DFT results

- monoclinic thallium gallium diselenide: HSE06, corrected for spin-orbit coupling theoretical least direct gap 1.99 eV
- Lu (P63/mmc): rVV10 spin moment of Lu 0.00 μB
- B1 strontium oxide: r2SCAN0 highest phonon at Γ with LO-TO splitting 489 cm⁻¹, LO phonon at Γ 489 cm⁻¹ [measured: zone-centre LO phonon = 487 cm⁻¹ (approximate, from high-frequency cut-off, second-order Raman)]
- beta-gallium(III) selenide: rev-vdW-DF2 theoretical least direct gap 0.93 eV [measured: band gap = 1.98 eV (β, 300 K, electrical)]
- zinc bromide (I4$_{1}$/acd, no. 142): PET-OMATPES (a learned potential that was trained on r2SCAN), at its own relaxed structure and not DFT's energy of formation -1.05 eV per atom [measured: formation enthalpy = -328 kJ/mol (298 K)]
- ZnIn2Te4 (I-4): optB86b-vdW energy of formation -0.33 eV per atom
- sodium trihydrogen selenite (P2$_{1}$/c, no. 14), on the r2SCAN structure: r2SCANh theoretical band gap 5.57 eV [measured: optical gap = 4.95 eV (α, single crystal, 293 K, optical absorption edge)]
- rocksalt zirconium carbide (Fm$\bar{3}$m, no. 225): r2SCAN+D3 volume 12.9 Å³ per atom [measured: volume = 12.98 Å³/atom (298 K, diffraction)]
- Pb$_{3}$Bi(PO$_{4}$)$_{3}$ (Cc, no. 9): GGA-PBEsol volume 14.8 Å³ per atom
- berthierite (FeSb2S4) (Pnma): r2SCAN+D4 lattice constant a 11.470 Å, lattice constant b 3.744 Å, lattice constant c 14.148 Å [measured: a = 11.385, b = 3.765, c = 14.147 Å (orthorhombic berthierite, Pnma setting, powder XRD, on the paper's own axes)]
- rhombohedral perovskite praseodymium aluminate: r2SCAN0 (remark: of the electrons alone, at long wavelengths) refractive index 1.98, birefringence 0.0181
- tetrahydroxydiboron (P2$_{1}$/c, no. 14): HSE theoretical band gap 6.40 eV
- tetragonal calcium tungstate: revPBE+D3 electronic permittivity 3.76 [measured: electronic permittivity = 3.65 (scheelite, in the basal plane)]
- hexagonal Mn5Si3 (P63/mcm): r2SCANh volume 13.0 Å³ per atom [measured: volume = 12.38 Å³/atom (diffraction)]
- chalcopyrite silver aluminum sulfide, on the r2SCAN structure: HSE06 with spin-orbit coupling theoretical band gap 3.15 eV [measured: band gap = 3.13 eV (single crystal, room-temperature gap)]
- scheelite strontium tungstate: r²SCAN energy of formation -2.89 eV per atom [measured: formation enthalpy = -393 kcal/mol, or -2.84 eV/atom (298 K)]
- orthorhombic BaZn$_{2}$As$_{2}$: GGA-PBEsol volume 22.4 Å³ per atom [measured: volume = 23.19 Å³/atom (diffraction)]
- ScAu (Pm-3m): optB86b-vdW lattice constant a 3.373 Å [measured: a = 3.37 Å (CsCl type, 298 K)]
- long-period superstructure epsilon-Cu$_{3}$Sn: BEEF-vdW volume 15.0 Å³ per atom [measured: volume = 14.29 Å³/atom (293 K, diffraction)]
- barium magnesium fluoride (Cmc2$_{1}$, no. 36): vdW-DF3-opt2 volume 14.6 Å³ per atom [measured: volume = 14.50 Å³/atom (200 K, diffraction)]
- neodymium phosphate (P2$_{1}$/c, no. 14): vdW-DF2 volume 13.1 Å³ per atom [measured: volume = 12.14 Å³/atom (diffraction)]
- Na2Ti3O7 (P21/m), on the r2SCAN structure: CAM-B3LYP theoretical band gap 7.96 eV [measured: optical gap = 3.7 eV (pristine, undoped, UV-vis diffuse reflectance)]
- rhombohedral BiFeO3 (R3c): vdW-DF2 (remark: in its own antiferromagnetic order) net moment 0.00 μB per atom [measured: BiFeO3 (perovskite): saturation moment per atom = 0.01 μB (in a saturating field, 5 K, weak ferromagnetism of canted antiferromagnet, epitaxial film, SQUID magnetometry)]
- KTP-type thallium titanyl phosphate: r2SCANh lattice constant a 12.928 Å, lattice constant b 6.490 Å, lattice constant c 10.532 Å [measured: a = 12.906, b = 6.468, c = 10.519 Å (293 K, diffraction, on the paper's own axes)]